DFT results

Formula	Symmetry	Case	Theory	Remark	Result	experiment
ordered Sr0.75Ca1.25As	No. 5	+3.38% shear strain between [010] and [001]	r²SCAN	-	E_strain 1.878 meV atom⁻¹; τ 0.757 GPa	-
RbMg4SbBi2	No. 123	-	PBEsol	-	direction-averaged hole mass m_h (harmonic mean) 0.413 m_e; arithmetic mean of the Voigt and Reuss shear moduli 12.50 GPa; isotropic Young's modulus in the Voigt–Reuss–Hill (VRH) scheme 31.76 GPa; elastic constant C11 58.81 GPa; elastic constant C12 9.50 GPa	-
Zr5Ir	No. 65	on the lattice of Nb5Ir	HSE06	-	lowest optical phonon frequency at Γ (imaginary shown as negative) 124.1 cm⁻¹	-
Ba2HfZrO6	No. 225	at 10 GPa	PBEsol	without LO-TO splitting	highest optical phonon frequency at Γ 872 cm⁻¹	-
ZrIrCuIn	No. 216	-	rev-vdW-DF2	-	average volume per atom 17.2 A^3/atom	-
TiTaInC	No. 186	on the lattice of TiVInC	TM	-	density of states N(E) averaged over approximately E_F ± 0.2 eV 0.284 states/eV per atom	-
Sc2N	R-3m	-	rVV10	-	ΔE_f -1.31 eV/atom	-
ordered In0.5Ga0.5P	No. 156	-1.5% uniaxial strain along [1-100]	GFN1-xTB (tight binding)	-	average volume per atom 24.0 A^3/atom	-
Cd3S2Te	No. 36	-	r²SCAN	-	average volume per atom 28.3 A^3/atom	-
BaSrGa2Al2	No. 99	-	PBEsol	-	ρλ figure of merit for c-axis transport 123.3 10⁻¹⁶ Ω m²; ν_H 0.200; speed of sound (longitudinal, polycrystalline) 3.943 km s⁻¹; transverse wave speed c_T in a polycrystalline solid 2.414 km s⁻¹; Debye temperature from elastic constants 269.4 K	-
TaMn4Ru	No. 216	-	rVV10	-	ΔE_f -0.15 eV/atom	-
zinc(II) oxide (ZnO)	No. 186	+0.5% biaxial strain in the (11-20) plane	Tersoff (force field)	without LO-TO splitting	highest optical phonon frequency at Γ 670 cm⁻¹	-
NOClF4	No. 108	at 4.5 GPa	rVV10	-	lowest optical phonon frequency at Γ (imaginary shown as negative) 66.84 cm⁻¹	-
Ag2InGaSSe3	P1	-	r²SCAN-L	-	computed E_g^dir 0.712 eV	-
TiNbAu	P4/nmm	+2.4% uniaxial strain along [100], other dimensions held	MACE-MPA-0 (machine-learned potential)	-	E_strain 6.230 meV atom⁻¹; axial stress under uniaxial loading (tensile positive) 4.666 GPa	-
CaRu2As2	No. 139	-	PET-OMat-S (machine-learned potential)	-	ΔE_f -0.62 eV/atom	-
ZnNi2V2O8	No. 64	-	PBEsol+U	-	highest spin magnetic moment among all atomic sites 1.788 μB	-
Nb5Mo3	No. 123	+2% biaxial strain in the (100) plane	SevenNet-l3i5 (machine-learned potential)	-	lowest optical phonon frequency at Γ (imaginary shown as negative) 44.51 cm⁻¹	-
NaSc2BiO6	No. 146	-	WC	-	average electron effective mass 0.66 m_e	-
gamma-magnesium orthogermanate	-	-1.5% uniaxial strain along [001]	rigid-ion Morse (force field)	-	average volume per atom 10.3 A^3/atom	unstrained Mg2GeO4 (Fd-3m): volume 10.01 Å³/atom (diffraction)
InNi2Si2	No. 139	on the lattice of MgNi2Si2	r²SCAN	-	ρλ figure of merit for c-axis transport 8.149 10⁻¹⁶ Ω m²	-
Pb2MgSnSe4	No. 10	-	HISS	-	computed E_g^dir 0.281 eV	-
Na4AgI5	No. 71	-	PBEsol	-	direction-averaged hole mass m_h (harmonic mean) 1.181 m_e; arithmetic mean of the Voigt and Reuss shear moduli 9.48 GPa; isotropic Young's modulus in the Voigt–Reuss–Hill (VRH) scheme 24.65 GPa; ν_H 0.301; speed of sound (longitudinal, polycrystalline) 2.745 km s⁻¹	-
ScAuAg	I4mm	-	PET-MAD-S 1.6 (machine-learned potential)	-	lowest optical phonon frequency at Γ (imaginary shown as negative) 107.4 cm⁻¹	-
Cd5SSe3Te	No. 160	at 4 GPa	Stillinger-Weber (force field)	-	average volume per atom 26.4 A^3/atom	-
Mo6IrCu	No. 200	-	AM05+SOC	-	density of states N(E) averaged over approximately E_F ± 0.2 eV 1.026 states/eV per atom	-
LaBiInS4Cl	Cm	-	mBEEF	doubtful: it includes the strain energy of another functional's geometry	enthalpy of mixing ΔH_mix from the C2/m end members Bi2InS4Cl and La2InS4Cl -18.43 meV atom⁻¹	-
B2NP	No. 122	-2% uniaxial strain along [100]	vdW-DF-cx	-	E_strain 4.767 meV atom⁻¹; axial stress under uniaxial loading (tensile positive) -8.712 GPa	-
Rb2FeRuO6	R3m	-	HSE06	-	net spin moment 0.20 μB/atom	-
Ni6GaAs	No. 123	-	HSE12s	-	density of states N(E) averaged over approximately E_F ± 0.2 eV 0.428 states/eV per atom	-
hexagonal iron monogermanide	-	-1.5% biaxial strain in the (10-10) plane	HISS	-	net spin moment 1.34 μB/atom	unstrained FeGe (B20, P213): saturation moment per atom 0.5 μB (bulk, field-saturated helimagnet)
Ge3SeTe2	No. 71	-	PBEsol	without LO-TO splitting	highest optical phonon frequency at Γ 144 cm⁻¹	-